DFT results

Pt₄Sr₅ (space group C2/m)
functional: MACE-MPA-0 (machine-learned potential)
remark: without LO-TO splitting
highest zone-center phonon frequency: 135 cm-1

Hg4PbSe2Te3 (space group R3m)
functional: MACE-MPA-0 (machine-learned potential)
remark: without LO-TO splitting
highest zone-center phonon frequency: 139 cm-1

Zn₄Ir₄MgLi₃ (space group Cm)
functional: SevenNet-l3i5 (machine-learned potential)
remark: without LO-TO splitting
highest zone-center phonon frequency: 495 cm-1

C₁₂H₁₂S₄ (space group P2₁/c), under 0.5 GPa
functional: r²SCAN+D3(BJ)
remark: without LO-TO splitting
highest zone-center phonon frequency: 3119 cm-1

ordered LaAs₀.₈P₀.₂ (space group R3̄m)
functional: SevenNet-l3i5 (machine-learned potential)
remark: without LO-TO splitting
highest zone-center phonon frequency: 228 cm-1

In₃NiRh₂Y₃ (space group P6̄2m)
functional: PET-OMat-S (machine-learned potential)
remark: without LO-TO splitting
highest zone-center phonon frequency: 182 cm-1

MgNb₂ (space group I4/mmm)
functional: HSE06
remark: without LO-TO splitting
highest zone-center phonon frequency: 293 cm-1

MgCaLi₂Cl₆ (space group R3)
functional: r²SCAN
remark: without LO-TO splitting
highest zone-center phonon frequency: 316 cm-1

Ca4Cd2As2BiSb (space group Cm)
functional: PET-OMAD-S+D3(BJ) (machine-learned potential)
remark: without LO-TO splitting
highest zone-center phonon frequency: 235 cm-1

InTi₄SiC₂ (space group P6̄m2)
functional: HSE12s
remark: without LO-TO splitting
highest zone-center phonon frequency: 659 cm-1

PtUP₂ (space group P4/nmm)
functional: PET-OMat-S (machine-learned potential)
remark: without LO-TO splitting
highest zone-center phonon frequency: 331 cm-1

ordered Ta₀.₅Nb₀.₅C (space group P6̄m2), under 5 GPa
functional: r²SCAN
remark: without LO-TO splitting
highest zone-center phonon frequency: 750 cm-1

RbKNaSb (space group P63mc)
functional: SOGGA
remark: without LO-TO splitting
highest zone-center phonon frequency: 151 cm-1

Hf3Ti2O10 (space group R-3m)
functional: PET-OMat-S (machine-learned potential)
remark: without LO-TO splitting
highest zone-center phonon frequency: 635 cm-1

carbon dioxide (space group P4₂/mnm), under 4 GPa
functional: rVV10
remark: without LO-TO splitting
highest zone-center phonon frequency: 2315 cm-1
expt.: CO2 (alpha-CO2 (cubic), Pa-3): highest zone-centre phonon 2344 cm⁻¹ (film, 65 K, infrared transmission spectroscopy)

La2SiO5 (space group C2/c)
functional: r²SCAN
remark: without LO-TO splitting
highest zone-center phonon frequency: 945 cm-1

TlNa₂AsO₄ (space group I4̄2m)
functional: SevenNet-l3i5 (machine-learned potential)
remark: without LO-TO splitting
highest zone-center phonon frequency: 740 cm-1

SnK₂I₆ (space group P4/mnc)
functional: PET-OMat-S (machine-learned potential)
remark: without LO-TO splitting
highest zone-center phonon frequency: 149 cm-1

CdFe₂Si (space group P4/mmm)
functional: r²SCAN
remark: doubtful: it relaxed to a cell whose proportions differ from the given one's by over 8%; without LO-TO splitting
highest zone-center phonon frequency: 311 cm-1

BiTiTa₂ (space group Cmcm)
functional: PET-MAD-S 1.6 (machine-learned potential)
remark: without LO-TO splitting
highest zone-center phonon frequency: 229 cm-1

Zr₃MgN (space group Pm3̄m)
functional: vdW-DF-cx
remark: without LO-TO splitting
highest zone-center phonon frequency: 543 cm-1

TaAl₂N₃O (space group Immm)
functional: HSE06
remark: without LO-TO splitting
highest zone-center phonon frequency: 1051 cm-1

CrRuCe (space group Imma)
functional: PET-OMat-S (machine-learned potential)
remark: not the ground state; without LO-TO splitting
highest zone-center phonon frequency: 234 cm-1

WSnBa₂S₆ (space group Pmn2₁)
functional: SevenNet-l3i5 (machine-learned potential)
remark: doubtful: it relaxed to a cell whose proportions differ from the given one's by over 8%; without LO-TO splitting
highest zone-center phonon frequency: 331 cm-1

HgIn4As4S (space group R3m)
functional: MACE-MPA-0+D3(BJ) (machine-learned potential)
remark: without LO-TO splitting
highest zone-center phonon frequency: 281 cm-1

CuSc₂Mg₂ (space group I4/mmm)
functional: PET-OMat-S (machine-learned potential)
remark: without LO-TO splitting
highest zone-center phonon frequency: 255 cm-1

Au₂SiSTe₂ (space group I4mm)
functional: PET-OMat-S (machine-learned potential)
remark: without LO-TO splitting
highest zone-center phonon frequency: 394 cm-1

B₄NP₂As (space group Pmm2)
functional: SevenNet-l3i5 (machine-learned potential)
remark: doubtful: it relaxed to a cell whose proportions differ from the given one's by over 8%; without LO-TO splitting
highest zone-center phonon frequency: 940 cm-1

Ga₃B₃As₄Sb₂ (space group P3m1)
functional: PET-OMAD-S (machine-learned potential)
remark: without LO-TO splitting
highest zone-center phonon frequency: 611 cm-1

Al₃NO₇ (space group R3m)
functional: PBEsol
remark: without LO-TO splitting
highest zone-center phonon frequency: 1418 cm-1

Au2InAlSSe3 (space group P1)
functional: PET-OMAD-S (machine-learned potential)
remark: without LO-TO splitting
highest zone-center phonon frequency: 390 cm-1

TiGa12 (space group Im-3)
functional: PET-OMat-S (machine-learned potential)
remark: without LO-TO splitting
highest zone-center phonon frequency: 203 cm-1